Computed values

## tetragonal CaSn2Sb2Te (No. 129)
DFT (r2SCAN) results
volume: 30 Å³ per atom

## Li7N2H (P-6m2)
DFT (r2SCAN) results
volume: 11 Å³ per atom

## RbKSnO2 (P21/m)
DFT (r2SCAN) results
volume: 25 Å³ per atom

## cubic LiMgAgSn (No. 216)
DFT-PBEsol results
volume: 18 Å³ per atom

## AuCrS4 (P2/m)
DFT (r2SCAN) results
volume: 20 Å³ per atom

## Rb2TeI2Cl4 (P-1)
r2SCAN+rVV10 results
volume: 34 Å³ per atom

## Pb2GeS4 (C2/c)
DFT (r2SCAN) results
volume: 29 Å³ per atom
lab value: Pb2GeS4 (P21/c): volume 25.22 Å³/atom (diffraction)

## rhombohedral Bi2InSe4I (No. 160)
r2SCAN+rVV10 results
volume: 31 Å³ per atom

## Sb(SO4)Cl (P21/m)
DFT (r2SCAN) results
volume: 17 Å³ per atom

## hexagonal tungstia (WO3) (No. 183)
DFT (r2SCAN) results
volume: 15 Å³ per atom
lab value: WO3 (P21/c): volume 13.22 Å³/atom (diffraction)

## hexagonal Ca4Ga2As2S3 (No. 194)
DFT (r2SCAN) results
volume: 23 Å³ per atom

## tetragonal LiSrCo4P4 (No. 123)
DFT (r2SCAN) results
volume: 14 Å³ per atom

## cubic ScPdCu4 (No. 216)
DFT (r2SCAN) results
volume: 13 Å³ per atom

## rhombohedral sodium sulfocyanate (NaSCN) (No. 160)
hybrid DFT (HSE06) results
volume: 21 Å³ per atom
lab value: NaSCN (Pnma): volume 19.36 Å³/atom (diffraction)

## MgHgIn (P4mm)
DFT (r2SCAN) results
volume: 23 Å³ per atom

## trigonal CdGeSb2Br4 (No. 156)
HSE06+D3 results
volume: 30 Å³ per atom